First-principles data

Cd3STe2 in No. 44 | DFT-PBEsol | crystal density: 5.619 g/cc | mean nearest-neighbour (NN) spacing: 2.625 Å | unit cell dimension a: 4.438 Å | b lattice parameter: 13.33 Å | unit-cell parameter c: 6.239 Å | mean bond length at the Te site for 4-fold coordination: 2.801 Å
CsSnBrCl2 in P4/mmm | PET-MAD-S 1.6 (machine-learned potential) | volume: 36.2 Å³/atom
BiSbSe2Te, sheet, two layers, turned 180°, Se over Sb | PBE+D3(BJ) | unit cell dimension a: 4.148 Å | mean nearest-neighbour (NN) spacing: 2.901 Å | thickness excluding van der Waals radii: 17.06 Å | centre-to-centre interlayer spacing: 9.822 Å
GaSe, freestanding sheet, double layer, interlayer rotation 180°, Se–Se eclipsed across the interface | PBEsol+D3(BJ) | CBM depth below vacuum: 3.74 eV
InAl2PAs2 in No. 44 | PBE+D3 (remark: doubtful: it includes the strain energy of another functional's geometry) | formation enthalpy: -0.44 eV atom⁻¹
half-Heusler TiNiSn | PET-OMat-S (machine-learned potential) | formation enthalpy: -0.54 eV atom⁻¹
ScSbTe3, sheet | r2SCAN+rVV10 (remark: doubtful) | CBM depth below vacuum: 3.48 eV
Nb3Sb in No. 223 | DFT-r2SCAN | mean density of states in a window of roughly ±0.4 eV centred on EF: 0.541 states/eV per atom
WMoP2SbAs in No. 6, superlattice period 2 + 2 | DFT-PBEsol | mean density of states in a window of roughly ±0.4 eV centred on EF: 0.357 states/eV per atom
2H-CuGaO2 in P63/mmc | optB88-vdW | me*: 0.47 m_0
TiRu2Al in No. 123 | PW91 (remark: doubtful: the average over energy may be far from the value at the Fermi level itself, and can even change the other way) | mean density of states in a window of roughly ±0.4 eV centred on EF: 0.561 states/eV per atom
RuPtIr2Co2 in No. 6, superlattice period 2 + 2 | SevenNet-l3i5 (machine-learned potential) | formation enthalpy: 0.03 eV atom⁻¹
Ti2TaNbMo4 in No. 10, superlattice period 1 + 1 | MACE-MPA-0 (machine-learned potential) | K0: 213 GPa
BiSbSeTe2, freestanding sheet, two monolayers in the same orientation, tellurium above tellurium | PBE+D3 (remark: doubtful) | CBM depth below vacuum: 4.35 eV
MoSTe, freestanding sheet, parallel-stacked bilayer with Te in the hollow position | r2SCAN+rVV10 | bilayer binding energy: 0.368 J m-2
TiSSe, freestanding sheet, 2L, θ = 180°, S atop Se | rev-vdW-DF2 (remark: doubtful) | work function: 5.64 eV
Cs2CdPbBr3Cl3 in R-3m, 2 + 2 superlattice | PBE0@PBE | calculated band gap: 3.59 eV
GeBiSbS4, sheet, two layers, turned 180°, S over Ge | DFT-PBEsol (remark: doubtful) | work function: 5.93 eV
Tl2AlGaSe2Te2 in No. 160, superlattice period 2 + 2 | PBE+D3(BJ) | volume: 29.8 Å³/atom
CoNi2Cu3 in No. 156 | WC | mean density of states in a window of roughly ±0.4 eV centred on EF: 0.862 states/eV per atom | electron spin polarization in an energy window around EF: -45.87 % | maximum local spin moment: 1.692 μB
HfMoN2 in No. 164 | PET-OMAD-S (machine-learned potential) | formation enthalpy: -1.01 eV atom⁻¹
CsKNa2Au4 in No. 47, superlattice period 1 + 1 | MACE-MPA-0 (machine-learned potential) | formation enthalpy: -0.26 eV atom⁻¹
InGaSeS in No. 4, superlattice period 2 + 2 | DFT-r2SCAN | harmonic mean of the directional hole effective masses: 0.443 m_0
KSnP in P63mc | DFT (LDA) (remark: doubtful: it includes the strain energy of another functional's geometry) | formation enthalpy: -0.38 eV atom⁻¹
IrPd in No. 123, superlattice period 1 + 1 | PET-OMAD-S (machine-learned potential) | K0: 276 GPa
AuCu3-type ThSn3 in No. 221 | PET-OMat-S (machine-learned potential) | volume: 27.0 Å³/atom; vs experimental value: volume 26.31 Å³/atom (diffraction)
InGaTe2, freestanding sheet, two monolayers in the same orientation, tellurium above tellurium | PBE+D3(BJ) | calculated min. direct gap: 1.127 eV
TiSe2, freestanding sheet, 2L, θ = 180°, Se atop Ti | WC | calculated min. direct gap: 0.628 eV
Na2MgGeO4 in No. 12 | DFT-PBEsol | me*: 0.34 m_0
AlGaNAs in No. 156 | PBE+D3+SOC | mean density of states in a window of roughly ±0.4 eV centred on EF: 0.109 states/eV per atom
MoSSe, sheet, two layers, parallel, Se over a hollow | DFT-PBE (remark: doubtful) | CBM depth below vacuum: 4.91 eV
MnCoPt3Ni3 in No. 25, superlattice period 1 + 1 | WC | net magnetization: 1.03 μB per atom